Computed values

crystal & symmetry & measured & functional & cell volume per atom [Å³/atom] \\
\hline
AuZnGa & F-43m, No. 216 & - & DFT-r2SCAN & 18.4 \\
BiBr3 & C2/m & volume = 36.37 Å³/atom (diffraction) & HSE06+D3 & 34.2 \\
BaAgTeCl & P4/nmm & - & r2SCAN+rVV10 & 28.6 \\
CdGeN2 & P41212 & - & DFT-r2SCAN & 13.5 \\
KCuHfS3 & Cmcm, No. 63 & - & DFT-r2SCAN & 21.3 \\
Au3Tl2Bi & P-6m2, No. 187 & - & DFT-PBE & 26.8 \\
Na2HoIn3 & P-3m1, No. 164 & - & DFT-r2SCAN & 25.6 \\
Cs3GaWO6 & P-1, No. 2 & - & DFT-r2SCAN & 24.2 \\